| Crystal | Space group | Theory | P-wave velocity [km/s] | v_T [km/s] | Debye temperature (Θ_D) [K] | observed |
|---|---|---|---|---|---|---|
| body-centered tetragonal NbO2 | I41/a, No. 88 | BEEF-vdW | 7.35 | 3.77 | 546 | longitudinal speed of sound 7.832 km/s (tetragonal, 296 K, Hill average from single-crystal constants, ultrasonic pulse), transverse speed of sound 4.069 km/s (tetragonal, 298 K, Hill average from single-crystal constants, ultrasonic pulse), Debye temperature 591 K (single crystal, 295 K, from elastic constants, ultrasonic pulse transit times) |